Computed values

| Crystal | Space group | Method | Remark | Result | experimental value |
|---|---|---|---|---|---|
| Cu3SbSe3 | Pnma | PBE0 | - | atomic volume 21.2 A^3/atom | volume = 20.70 Å³/atom (diffraction) |
| paraelectric antimony sulfoiodide | - | PBEsol | of the electrons alone, at long wavelengths | index of refraction (n) 3.32; birefringence Δn 0.887 | SbSI (phase not stated): refractive index = 3.8 (greatest principal value) |